Calculated properties

PET-OMat-S (machine-learned potential) gives cubic HgTe (space group No. 216) a volume of 37 Å³/atom. Measurements on it find a volume of 34.01 Å³/atom (diffraction).
PBE+D3(BJ) gives trigonal Mo₃SnS₅Se₃ (space group No. 156) a volume of 19 Å³/atom.
DFT-PBEsol predicts that orthorhombic Li₂NiO₂ has a volume of 9 Å³/atom. Experimentally, it has a volume of 9.39 Å³/atom (diffraction).
DFT-PBE gives rhombohedral ordered Sc₀.₅In₀.₅N (space group No. 166) (-1.6% equibiaxial strain in (0001)) a volume of 12 Å³/atom.
PET-OMat-S (machine-learned potential) predicts that orthorhombic ZnAs (uniaxial [010] strain of -1.2%) has a volume of 20 Å³/atom. Measurements on unstrained ZnAs (Pbca) find a volume of 19.46 Å³/atom (100 K, diffraction).
DFT-PBEsol predicts that MnS (space group P63/mmc) (remark: not the ground state) has a volume of 12 Å³/atom. When MnS (F-43m) is measured, the volume is 21.95 Å³/atom (diffraction).
DFT-PBE predicts that GaAlN2 (space group Pmn21) (at 4 GPa) has a volume of 11 Å³/atom.
PET-MAD-S 1.6+D3(BJ) (machine-learned potential) predicts that rhombohedral ordered YSc₀.₅In₀.₅N₂ (space group No. 160) has a volume of 13 Å³/atom.
r2SCAN+rVV10 gives B2 CoFe (space group No. 221) (under 4.5 GPa) a volume of 11 Å³/atom. In experiments on CoFe (Pm-3m) at ambient pressure, the volume is 11.66 Å³/atom (diffraction).
PET-OMAD-S (machine-learned potential) gives orthorhombic TiAl (space group No. 65) a volume of 16 Å³/atom.
SevenNet-l3i5 (machine-learned potential) gives hexagonal MgCd₂S₃ (space group No. 186) (under 3 GPa) a volume of 24 Å³/atom.
GFN1-xTB (tight binding) predicts that TiC (space group P3m1) (at 4.5 GPa) has a volume of 11 Å³/atom. As measured, TiC (Fm-3m) at ambient pressure has a volume of 10.13 Å³/atom (diffraction).
DFT-PBEsol predicts that SiGe (space group Pmma) (-2% biaxial strain in the (100) plane) has a volume of 21 Å³/atom.
MACE-MPA-0 (machine-learned potential) gives orthorhombic MgSnO₃ (space group No. 29) a volume of 11 Å³/atom.
vdW-DF2 predicts that orthorhombic SiO₂ (space group No. 33) (-3% equibiaxial strain in (001)) has a volume of 13 Å³/atom. When unstrained SiO2 (P3221) is measured, the volume is 12.55 Å³/atom (diffraction).
PET-MAD-S 1.6 (machine-learned potential) gives orthorhombic MgSiAs₂O₈ (space group No. 38) (uniaxial [010] strain of -1%) a volume of 11 Å³/atom.
PET-MAD-S 1.6 (machine-learned potential) gives ZrMoN2 (space group C2/m) (+1.6% biaxial strain in the (001) plane) a volume of 12 Å³/atom.
PBE+D3(BJ) gives monoclinic ordered In₀.₅Ga₀.₅Se₀.₅Te₀.₅ (space group No. 8) (+1.5% equibiaxial strain in (100)) a volume of 30 Å³/atom.
DFT (LDA) predicts that rhombohedral ordered In₀.₅Ga₀.₂₅Al₀.₂₅Sb (space group No. 160) has a volume of 31 Å³/atom.
DFT (LDA) gives AgLi (space group P4/mmm) a volume of 14 Å³/atom. Measurements on AgLi (Pm-3m) find a volume of 15.90 Å³/atom (diffraction).
PET-OMat-S (machine-learned potential) predicts that tetragonal In₂AlSb₃ (space group No. 119) has a volume of 34 Å³/atom.
DFT (LDA) predicts that orthorhombic TiF₂Br₂ (space group No. 65) (+2% equibiaxial strain in (010)) has a volume of 24 Å³/atom.
DFT-PBE gives monoclinic ordered AlP₀.₂₅As₀.₅Sb₀.₂₅ (space group No. 8) a volume of 24 Å³/atom.
vdW-DF-C09 gives tetragonal La₂PbSnO₆ (space group No. 123) a volume of 16 Å³/atom.
MACE-MPA-0 (machine-learned potential) predicts that elpasolite Cs2NaBiF6 (space group Fm-3m) has a volume of 21 Å³/atom. When it is measured, the volume is 19.40 Å³/atom (diffraction).
DFT-PBE predicts that double perovskite Cs₂AgInF₆ has a volume of 20 Å³/atom.
GFN1-xTB (tight binding) gives Ge2Si5 (space group Imma) a volume of 23 Å³/atom.
DFT-PBEsol gives trigonal HfTi₂N₃ (space group No. 164) (uniaxial [0001] strain of -0.5%) a volume of 10 Å³/atom.
PET-OMat-S (machine-learned potential) gives tetragonal Rb₆BiAs (space group No. 123) (under 4.5 GPa) a volume of 34 Å³/atom.
DFT-PBEsol predicts that Ba2FeTe3 (space group P-6) has a volume of 48 Å³/atom.
PET-OMAD-S (machine-learned potential) predicts that rhombohedral Y₂Sc₂InN₅ (space group No. 160) (uniaxial [0001] strain of -1.5%) has a volume of 13 Å³/atom.
PET-OMat-S (machine-learned potential) predicts that thortveitite-type In₂Si₂O₇ (uniaxial [100] strain of +1.2%) has a volume of 12 Å³/atom. When unstrained In2Si2O7 (C2/m) is measured, the volume is 11.89 Å³/atom (300 K, diffraction).